Simulation summary

Q: What does r2SCAN give for the B1 titanium(IV) carbide (100) surface?
A: The adsorption energy of whole NH3 in r2SCAN is -0.72 eV.

Task: estimate the r2SCAN result for beta-LiAsSe2.
Answer: volume 22.7 Å³/atom
In the lab, LiAsSe2 (Cc) shows a volume of 21.74 Å³/atom (100 K, diffraction).

Task: estimate the r2SCAN+rVV10 result for the (20-21) surface of K2Pt(CN)6 (space group P-31m) (remark: perhaps lowered by a distortion).
Answer: surface energy 0.23 J/m2

Q: What does r2SCAN+rVV10 give for CuZn2AlS4 (space group I-42m)?
A: The elongation of the equilibrium shape is 1.08, the flatness of the equilibrium shape is 1, the share of the equilibrium shape on its main form of face is 44 %, the mean surface energy of the equilibrium shape is 0.787 J/m², the formation energy of a 5 nm particle is -0.858 eV per atom and the sphericity of the equilibrium shape is 0.93.

Q: What does r2SCAN+rVV10 give for Ca2SeS (space group R-3m)?
A: The bulk modulus is 58 GPa.

Q: What does r2SCAN+rVV10 give for orthorhombic scandium zirconium oxide Sc2ZrO (space group Cmmm)?
A: The bulk modulus is 103 GPa.

Task: estimate the HSE06 result for orthorhombic thallium copper hafnium sulfide TlCuHfS3 (space group Cmcm).
Answer: computed least direct gap 1.76 eV and computed band gap with spin-orbit coupling 1.73 eV

Task: estimate the band alignment in G0W0 (on r2SCAN's bands) result for the monoclinic Pb3TeO6 (111) surface (space group C2/m) (remark: a learned potential puts a cut that couldn't be used 0.10 J/m² lower).
Answer: ionisation energy by G0W0 6.27 eV, electron affinity by G0W0 3.03 eV, barrier for holes from silicon by G0W0 at the most stable face 0.33 eV, limiting barrier from silicon by G0W0 0.33 eV and barrier for electrons from silicon by G0W0 at the most stable face 1.59 eV

Task: estimate the r2SCAN result for orthorhombic potassium copper niobium sulfide KCu2NbS4 (space group Ama2).
Answer: density-of-states mass of the electrons 4.92 mₑ, density-of-states mass of the holes 2.58 mₑ, electrons' least distance to the next band, among the states near their edge 0.00 eV, electron mass in the lightest direction 1.45 mₑ, electron mass in the heaviest direction 25.71 mₑ and distance from the electrons' edge to the other spin's 0.00 eV

Q: What does PBEsol give for the tetragonal intermetallic LaPt2Al2 (112) surface (space group P4/nmm)?
A: The work function is 3.82 eV.

Q: What does PBEsol give for a neutral O vacancy (VO) in monoclinic magnesium iridium oxide MgIrO4 (space group P2_1/c) (O-rich)?
A: The defect formation energy is 2.06 eV.

Q: What does r2SCAN give for monoclinic silver selenide Ag5Se3 (space group C2/m)?
A: The net moment is 0.00 μB/atom.